Computed values

Crystal, Symmetry, Functional, Result, lab value
Mg3Zr12Ti, P4/mmm, DFT (r2SCAN), volume-normalised absorption cross-section of a small spherical particle in water over 400–700 nm 15 μm²/μm³; volume-normalised absorption cross-section of a small spherical particle in water over 700–1350 nm 4.1 μm²/μm³, -
USe2Br2, P-1, r²SCAN+rVV10, U-site μ_spin magnitude (incl. SOC) 1.89 Bohr magnetons, -
ScZr2NbC4, P2/m, DFT (r2SCAN), elastic tensor component C11 468 GPa; elastic tensor component C12 116 GPa; elastic tensor component C13 123 GPa; elastic tensor component C22 460 GPa; elastic tensor component C23 122 GPa; elastic tensor component C33 452 GPa, -
LaFe2Ge2, I4/mmm, DFT (r2SCAN), Curie point 675 K; MFA critical temperature Tc 1140 K; Curie-Weiss temperature θCW 1140 K; width of the magnon spectrum 474 meV, -
Li2AuSb, F-43m, DFT (r2SCAN), V/N 17.6 Å3/atom, volume 16.71 Å³/atom (diffraction)
Pb2Cd(BO3)2, C2/m, DFT (r2SCAN), B–O nearest-neighbor distance 1.36 Å; Cd–O nearest-neighbor distance 2.24 Å; Pb–O nearest-neighbor distance 2.49 Å, -
Pt5Cu2Si, Pbam, DFT (r2SCAN), spectral width of the indefinite-permittivity range 0.00 eV; average interband ε₂ between 800 and 2500 nm 53, -
ScInSnF6, P3m1, r²SCAN+rVV10, formation energy -3.06 eV atom⁻¹, -